DFT results

Calculations on PbBiTe2I in P21/m with HSE06+D3 yield a calculated energy band gap of 0.52 eV.
With r2SCAN+rVV10, we obtain for In2AgSbTe2 in I-4m2, #119 a D_calc of 5.84 g/cm³, an energy relative to the most stable decomposition products of 17 meV per atom and a cohesive energy per atom of 2.99 eV/atom.
With r2SCAN, we obtain for the (2-1-12) BiSn5Rh6 surface in P31m, #157 a surface energy γ of 1.40 J m⁻².
With Eliashberg theory (on r2SCAN's linear response, with PBEsol's spin-orbit correction), we obtain for Sc5Te4Se in I4/mmm (spin-orbit: if heavy) a T_c from the isotropic Eliashberg equations using r2SCAN with any SOC correction applied of 2.2 K, a r2SCAN superconducting critical temperature from the anisotropic Eliashberg equations with any spin–orbit coupling (SOC) correction applied of 3.3 K, a λ_ep of 0.64, an ω_log (r2SCAN, with any SOC correction) of 10.7 meV, a γ (r2SCAN, with SOC correction if any) of 26.05 mJ/(mol K²) and a defect-free London length λ_L calculated with r2SCAN, including the spin-orbit correction if any of 75 nm.
With G₀W₀@r2SCAN, we obtain for ScGe3 in Pm-3m, #221 a hot-electron lifetime at 2 eV (G0W0) of 8.6 fs, an inelastic mean free path (IMFP) of 2 eV electrons from G₀W₀ of 4.1 nm, an inelastic mean free path (IMFP) of 5 eV electrons from G₀W₀ of 0.8 nm, a G0W0 hole lifetime at 2 eV of 12.0 fs and a G0W0 hole inelastic mean free path at 2 eV of 13.3 nm.
With HSE06, we obtain for AcCsSiO4 in P212121, #19 a calculated energy band gap of 6.44 eV.
Calculations on Mg3B5C in Cmmm, #65 with linear response in r2SCAN yield a λ_ep of 0.42.
Calculations on cubic Hf3N4 in I-43d, #220 with r2SCAN yield a V/N of 10.7 Å3/atom. As measured, it has a volume of 10.75 Å³/atom (diffraction).
Calculations on Mn2Ge in P63/mmc, #194 with r2SCAN yield an enthalpy of formation of -0.15 eV/atom.
With linear response in r2SCAN, we obtain for Ga5Ni3Ge in P3m1, #156 (spin-orbit: if heavy) a λ_ep of 0.41.
Calculations on the (10-13) Sc3Sb2S surface in P-3m1, #164 with r2SCAN yield a vacuum work function of 3.64 eV.
Calculations on LiCuH2 in P-4m2 with HSE06 yield an enthalpy of formation of -0.20 eV/atom.
With r2SCAN+rVV10, we obtain for MoNO2F5 in P1, #1 a magnetic moment per atom of 0.00 μB/atom.
Calculations on KHfTe2 in R-3m with r2SCAN yield a V/N of 31.0 Å3/atom.
Calculations on NbTaBaSe4 in Pbcm, #57 with HSE06 yield a V/N of 24.9 Å3/atom.
Calculations on Ga4Sm9 in I4/m, #87 with phonons alone in r2SCAN, at 300 K yield a r2SCAN electron mean free path at 300 K of 1.9 nm.
Calculations on CaC2-type BaC2 with r2SCAN yield a D_calc of 3.86 g/cm³ and a cohesive energy per atom of 5.84 eV/atom. Experiment gives it a density of 3.9 g/cm³ (X-ray density).
With HSE06, we obtain for Hf2Ba2Ge3O12 in P212121, #19 a calculated energy band gap of 5.88 eV.
Calculations on FeCrO3 in R3c with r2SCAN+U yield a V/N of 9.9 Å3/atom.
With r2SCAN+rVV10, we obtain for As2Se3 in C2/m, #12 a r2SCAN phonon thermal conductivity in the a direction at 300 K from Boltzmann transport theory of 0.66 W/(m K), a κ_ph(300 K) parallel to b from the Peierls–Boltzmann equation at the r²SCAN level of 2.41 W/(m K), a κ_ph ∥ c (300 K, BTE, r2SCAN) of 0.99 W/(m K), a thermal-conductivity-weighted median phonon mean free path at 300 K from r2SCAN BTE calculations of 12.2 nm, a r2SCAN-BTE orientationally averaged lattice thermal conductivity at 300 K in the isotopically pure limit of 1.35 W/(m K) and a four-phonon scattering rate of heat-carrying phonons normalized to their total rate at 300 K (Boltzmann equation, r2SCAN functional) of 11.1 %. Experimentally, As2Se3 (phase not stated) has a thermal conductivity of 1.4 W/(m K) (polycrystal, 300 K, approximate value).
Calculations on the (10-14) ThSrAs2 surface in R-3m, #166 with r2SCAN+rVV10 yield a surface energy γ of 0.77 J m⁻².
Calculations on the (301) SnCo8 surface in I4/mmm, #139 with r2SCAN yield a surface energy γ of 1.82 J m⁻².
With r2SCAN+rVV10, we obtain for In3S4 in Fd-3m, #227 a compression modulus of 65 GPa.
Calculations on Ba2HgB2O6 in Pbcn, #60 with r2SCAN0 yield a calculated minimum vertical gap between the valence and conduction bands of 5.14 eV, a D_calc of 5.10 g/cm³ and an energy relative to the most stable decomposition products of 42 meV per atom.